Calculated properties

According to r2SCAN+D3(BJ), Au2GeSe3 in Cmc21 (+1.5% biaxial strain in the (100) plane) has a hole conductivity effective mass (directional harmonic mean) of 0.782 mₑ, a strain energy of 1.573 meV per atom and an average in-plane normal stress (+ tensile, − compressive) of 0.688 GPa. According to PET-OMat-S (machine-learned potential), V9Cr4 in R-3m has a lowest q = 0 optical phonon frequency ν_opt (minus sign if imaginary) of 87.27 cm^-1. According to MS-PBEl, TiMn2Fe5 in I4/mmm (at 10 GPa) (remark: doubtful) has a net magnetization of 0.55 μB per atom. According to PBEsol, Sc4IrAg2Zn in R-3m (P = 12 GPa) has a mean atomic volume of 16.6 A^3/atom. According to r2SCAN, NaZnCoH6 in P312 has a formation enthalpy of -0.13 eV per atom. At the PBEsol level, TiPtSi2 in Pmmm shows a formation enthalpy of -0.66 eV per atom. At the HSE06 level, YLuTa2N4O2 in Fmm2 shows an electron effective mass of 0.43 mₑ. According to HSE06+D3(BJ), Pd3SeS5 in R3 (remark: doubtful: it includes the strain energy of another functional's geometry) has a formation enthalpy of -0.28 eV per atom. According to BEEF-vdW, Zr4C2PSe in P-6m2 (on the lattice of Ti4C2PSe) has a density of states within about 0.2 eV of the Fermi energy of 0.341 states/eV per atom. At the HSE06+D3 level, C7H4Cl2O in P21 (-3% biaxial strain in the (001) plane) shows a mean atomic volume of 12.6 A^3/atom. Measurements on unstrained C7H4Cl2O (P21) find a volume of 12.56 Å³/atom (120 K, diffraction). According to r2SCAN+SOC, V2PdLi in P4/mmm (remark: doubtful) has an avg. Fermi velocity vF of 3.334 10⁵ m/s. At the optPBE-vdW level, NbCo3NiAg in R3m shows a net magnetization of 0.34 μB per atom.